DFT results

WSSe (P-3m1), +1% equibiaxial strain in (0001) / GFN1-xTB (tight binding) / hole mass (harmonic mean over directions): 0.717 m_e / energy relative to the unstrained cell: 2.418 meV/atom / mean in-plane stress, positive in tension: 2.111 GPa
Nb (Fm-3m) / GFN1-xTB (tight binding) / volume: 19.1 Å³/atom; vs measured: Nb (Im-3m): volume 18.56 Å³/atom (diffraction)
C11b MoGe<sub>2</sub>, +1% equibiaxial strain in (001) / CHGNet 0.3.0 (machine-learned potential) / volume: 15.6 Å³/atom; vs measured: unstrained MoGe2 (Pnma): volume 15.65 Å³/atom (diffraction)
K<sub>3</sub>AgCr<sub>2</sub>O<sub>8</sub> (P-3m1) / DFT (LDA) / calculated smallest direct gap: 2.129 eV
ThOs<sub>2</sub>Si<sub>2</sub> (I4/mmm), +3% [001] uniaxial strain, lateral dimensions fixed / DFT (LDA) / density of states within about 0.2 eV of the Fermi level: 0.555 states/eV per atom
SnGe<sub>9</sub>Si<sub>6</sub> (P3m1) / PET-MAD-S 1.6 (machine-learned potential) / energy of formation: 0.04 eV/atom
In<sub>5</sub>AlN<sub>6</sub> (P31m) / PBE0@PBE / calculated smallest direct gap: 1.969 eV
KNa3NiO3 (Cc) / DFT-r2SCAN / net moment: 0.25 μB/atom